Computed values

Ta5Nb4Pt, thin (110)-oriented layer, thickness ≈ 9 Å, indexed as {110} in the underlying cubic cell, Zr substituted for the outermost Nb | BEEF-vdW | average DOS within approximately ±0.2 eV of the Fermi level 1.276 states/eV per atom
SnS2 (Fd-3m, cubic) | r2SCAN | speed of sound (longitudinal, polycrystalline) 4.458 km/s | transverse acoustic velocity vT in polycrystalline form 2.640 km/s | Debye temperature from elastic wave velocities 303.4 K
CuPtF6 (P-1, triclinic), point defect Cr_{Pt}, site fraction 1/6 | PBEsol+DMFT | largest long-lived d-shell local moment in the paramagnetic state 2.895 μ_B | largest equal-time local magnetic moment of any d shell 3.027 μ_B
Rb2LiCrI6 (P-3m1, trigonal), (10-10)-oriented surface, 13.6 Å thick film | HISS | net magnetization 0.30 μ_B/atom
Ca2NiZn7 (C222, orthorhombic), point defect Au_{Zn} (site 2 of 5), site fraction 1/21 | LDA (remark: doubtful) | average DOS within approximately ±0.4 eV of the Fermi level 0.471 states/eV per atom
TaPt3 (Pmmn, orthorhombic) | PET-OMat-S (machine-learned potential) | cell volume per atom 15.9 Å³ per atom; vs expt.: volume = 15.39 Å³/atom (diffraction)
Ga2AlNP2 (I-4m2, tetragonal), (1 0 0)-oriented surface, 5.5 Å thick film | AM05 (remark: doubtful: it includes the strain energy of another functional's geometry) | surface energy 0.99 J/m^2
Sc6PtSe2 (P-62m, hexagonal), (10-10)-oriented surface, 19.4 Å thick film | r2SCAN | surface energy 0.71 J/m^2
Ta2Si (Pnma), (100) surface, 6.7 Å film | HSE06 (remark: doubtful: it includes the strain energy of another functional's geometry) | surface energy 3.49 J/m^2
LiUO3 (R3c, rhombohedral), (11-20)-oriented surface, 8.1 Å thick film | CHGNet 0.3.0 (machine-learned potential) | surface energy 0.74 J/m^2
BaEuH2Cl2 (Imma, orthorhombic) | PBEsol | net magnetization 1.17 μ_B/atom
MnWN2 (P63/mmc), neutral N vacancy, 32-atom cell, from the pure elements | PBEsol | defect formation energy 2.23 eV
SrMgPtGa2 (Imm2, orthorhombic), (1 0 0)-oriented surface, 4.4 Å thick film | HSE03 | calculated band gap 0.00 eV
Fe5CoPd2Ni2 (P4/mmm) | MACE-MPA-0 (machine-learned potential) | formation enthalpy -0.01 eV per atom
SrO6Cl2 (Fdd2, orthorhombic), point defect Br_{Cl}, site fraction 1/8 | mBEEF (remark: doubtful: it includes the strain energy of another functional's geometry) | energy of substitution 0.48 eV
Sc5Ge3 (P6_3/mcm, hexagonal), point defect Ag_{Sc} (15-fold site), site fraction 1/20 | vdW-DF-C09 (remark: doubtful: it includes the strain energy of another functional's geometry) | energy of substitution 1.85 eV
CrFeSi (F-43m, cubic), (1 1 0)-oriented surface, 16.8 Å thick film | LDA | work function φ 4.92 eV
CrPd4 (I4/m, tetragonal) | HSE06 (remark: not the ground state) | cell volume per atom 15.1 Å³ per atom
Bi2Sb2Ga2Te9 (C2/m, monoclinic) | LDA (remark: doubtful: the average over energy may be far from the value at the Fermi level itself, and can even change the other way) | average DOS within approximately ±0.4 eV of the Fermi level 0.317 states/eV per atom
MgCd2Se3 (P-3m1, trigonal), (10-10)-oriented surface, 10.3 Å thick film | MS0 (remark: doubtful: this method may have relaxed the cell to another structure than the given one) | calculated minimum vertical band gap 1.137 eV
Zr2AuAg (P4mm), (110) surface, 9.8 Å film | PBEsol | average DOS within approximately ±0.2 eV of the Fermi level 0.792 states/eV per atom
Ru3Ga2Al, thin (010)-oriented layer, thickness ≈ 13 Å, indexed as {110} in the underlying cubic cell, Si substituted for the outermost Ga | vdW-DF3-opt1 | work function φ 5.00 eV
TiNi5 (Cmmm, orthorhombic), (0 1 0)-oriented surface, 10.5 Å thick film | MS-PBEl (remark: doubtful: it includes the strain energy of another functional's geometry) | surface energy 2.29 J/m^2
Lu2PbCl2 (R-3m, rhombohedral), isolated sheet, 1L | r2SCAN+D3(BJ) | mean nearest-neighbour distance 2.833 Å | height difference Δz between the highest and lowest atoms 6.406 Å | a 4.135 Å
NiCu3Al3 (R3m, rhombohedral), (11-20)-oriented surface, 5.4 Å thick film | HSE06 | work function φ 4.02 eV
Ge2Bi2S2Te3 (R3m, rhombohedral), point defect S_{Te}^0 (next to 6 Bi), supercell size: 36 atoms | HSE06 | calculated largest Eg near the Fermi energy 0.593 eV | calculated ε(lowest unoccupied) − ε(highest occupied) 0.593 eV
Co2Ni3 (I4/mmm, tetragonal), (1 1 0)-oriented surface, 6.9 Å thick film | HSEsol | calculated band gap 0.00 eV
Al2O3 (P6_3/mmc, hexagonal), (10-10)-oriented surface, 10.5 Å thick film | r2SCAN+D3(BJ) | E_vac − E_CBM 3.17 eV; vs expt.: Al2O3 (phase not stated): electron affinity = 1.35 eV
InGa3BP5 (R3m, rhombohedral), (11-20)-oriented surface, 3.8 Å thick film | rev-vdW-DF2 | E_vac − E_CBM 3.91 eV
HfZrBiSb, (11-20) film, about 10 Å thick, with As for the outermost Bi | PBEsol | average DOS within approximately ±0.2 eV of the Fermi level 0.715 states/eV per atom
CdSn3Se4 (P4/mmm, tetragonal) | HSE06 | average DOS within approximately ±0.2 eV of the Fermi level 0.047 states/eV per atom
MgSnGe2O6 (R3), sheet, 3 layers | HISS (remark: doubtful) | E_vac − E_CBM 2.46 eV